Simulation summary

## tetragonal barium manganese phosphide (BaMn₂P₂) in No. 139
PBE0 results
E_f: -1.0 eV/atom

## rhombohedral Zn₂GeO₄ (zinc orthogermanate) in No. 148
revPBE+D3 results
mean atomic volume: 14 Å³/atom
lab value: volume 13.41 Å³/atom (diffraction)

## orthorhombic silver palladium oxide (Ag₂PdO₂) in No. 71, at the r²SCAN equilibrium geometry
PBE0 results
calculated band gap: 1.8 eV

## trigonal dilithium hexafluorozirconate
HSEsol results
cell parameter a: 4.933 Å
cell parameter along the c axis: 4.616 Å
lab value: a = 4.97, c = 4.66 Å

## NaCl-type thulium(II) telluride, explicit 4f valence electrons
BLYP results
mean atomic volume: 34 Å³/atom
lab value: volume 31.82 Å³/atom (diffraction)

## sulvanite Cu3VS4 in P-43m, on the r2SCAN structure
LC-ωPBE results
calculated smallest direct band-gap energy Eg,dir: 6.99 eV

## cubic Na (elemental sodium) in No. 229
r²SCAN results
stiffness matrix element C66: 6.5 GPa

## C15 ZrV₂ in No. 227
revTPSS results
longitudinal sound speed cl: 5.00 km/s
transverse speed of sound: 1.30 km/s
θD: 174 K
lab value: Debye temperature 219 K (Laves phase, calorimetric)

## 1T-titanium disulphide
PET-MAD (a learned potential that was trained on r²SCAN), at its own relaxed structure and not DFT's results
mean atomic volume: 20 Å³/atom
lab value: volume 19.14 Å³/atom (diffraction)

## cubic CdIn₂S₄ (cadmium thioindate) in No. 227
MS2 results
E_f: -0.6 eV/atom

## diamond cubic elemental silicon in No. 227
GGA-PBEsol results
cell parameter a: 5.437 Å
lab value: a = 5.43 Å (face-centred cubic)

## RuO2 in P42/mnm
rev-vdW-DF2 results
net magnetic moment μ: 0.0 μB/atom

## isoferroplatinum (FePt₃)
r²SCAN results
spin moment at the Fe site: 3.61 μ_B
spin moment at the Pt site: 0.16 μ_B
lab value: ordered moment 3.3 μB (for Fe, neutron diffraction)

## rhombohedral ReCl₃ (trirhenium nonachloride) in No. 166
PBE+D3 results
mean atomic volume: 26 Å³/atom
lab value: volume 26.13 Å³/atom (diffraction)

## M'-yttrium orthotantalate
vdW-DF3-opt2 results
mean atomic volume: 12 Å³/atom
lab value: volume 12.25 Å³/atom (diffraction)

## Pb in Fm-3m
DFT-LDA results
longitudinal sound speed cl: 2.43 km/s
transverse speed of sound: 1.05 km/s
θD: 113 K
lab value: longitudinal speed of sound 2160 m/s, or 2.16 km/s (298 K, annealed), transverse speed of sound 0.69 km/s (298 K, rolled), Debye temperature 86 K (fcc)